First-principles data

crystal, space group, case, method, remark, result, lab value
triclinic TiMo3Se7Te, "P1, No. 1", -, r²SCAN+rVV10+SOC, -, mean density of states in a window of roughly ±0.4 eV centred on E_F 0.368 states/eV per atom, -
orthorhombic HfCoSi, "Pnma, No. 62", "(010)-oriented surface, 5.7 Å film", vdW-DF-C09, -, work function φ 4.2 eV, -
MnTeMoO6, -, 2D slab, r²SCAN, -, ionization potential 6.4 eV, -
orthorhombic HfZrPd2Ge2, "Pmn2_1, No. 31", -, r²SCAN+D3(BJ)+SOC, -, V/N 17 Å³ per atom, -
orthorhombic MgPt3O6, "Cmmm, No. 65", "Be incorporated on the Mg sublattice, 1 in 4", HSE, -, calculated largest spacing between adjacent energy levels near the Fermi level 1.316 eV; calculated electronic gap between occupied and empty levels 1.316 eV, -
cubic MoAl12, "Im-3, No. 204", "Ti incorporated on the Al sublattice, 4.17% Ti", BEEF-vdW, -, mean density of states in a window of roughly ±0.4 eV centred on E_F 0.411 states/eV per atom, -
orthorhombic Cu2Au6In, "Immm, No. 71", -, PET-MAD-S 1.6 (machine-learned potential), -, Θ_D (elastic) 139.7 K, -
tetragonal Au4In3Sb, "I4/mmm, No. 139", "neutral Au vacancy (next to 4 In and 2 Sb), 32-atom cell, from the pure elements", r²SCAN+SOC, doubtful: it includes the strain energy of another functional's geometry, E_form 0.4 eV, -
Nb3WSi2C6, P3m1, "Al substituting for Si (site 1 of 2), 1 in 6", GGA-PBEsol, -, mean density of states in a window of roughly ±0.4 eV centred on E_F 0.427 states/eV per atom, -
tetragonal In7P5As2, "I-4m2, No. 119", "Mg incorporated on the In sublattice (site 2 of 4), 1 in 14", r²SCAN+SOC, doubtful: it includes the strain energy of another functional's geometry, substitutional energy 0.3 eV, -
rhombohedral CdZnIn4O8, "R3m, No. 160", "neutral Zn vacancy, 56-atom cell", PBEsol+D3(BJ), -, total spin moment m_s of the cell 2 μB; maximum site-projected spin moment 0.159 μB, -
tetragonal Mo3Si4, "I4/mmm, No. 139", "neutral Mo on the Si site (10-fold site), 35-atom cell", r²SCAN+SOC, -, mean density of states in a window of roughly ±0.4 eV centred on E_F 0.302 states/eV per atom, -
monoclinic Rb2ThSnS4, "P2/m, No. 10", "neutral Sn vacancy, 32-atom cell", HSE03, -, calculated electronic gap between occupied and empty levels 1.152 eV, -
pyrochlore Gd2Sn2O7, -, "P incorporated on the O sublattice (next to 4 Gd), 1 in 28", GGA-PBEsol, -, calculated largest spacing between adjacent energy levels near the Fermi level 1.247 eV; calculated electronic gap between occupied and empty levels 0.000 eV, undoped Gd2Sn2O7 (Fd-3m): band gap 4.9 eV (experimental value quoted from Pei et al.)
orthorhombic TiCoSn, "Pnma, No. 62", "Zn incorporated on the Sn sublattice, 1 in 8", HSE, doubtful: it includes the strain energy of another functional's geometry, substitutional energy 0.9 eV, -
trigonal W2Mo3AlN6, "P3m1, No. 156", "neutral Mo vacancy (site 3 of 3), 48-atom cell", MS-B86bl, -, mean density of states in a window of roughly ±0.4 eV centred on E_F 0.534 states/eV per atom, -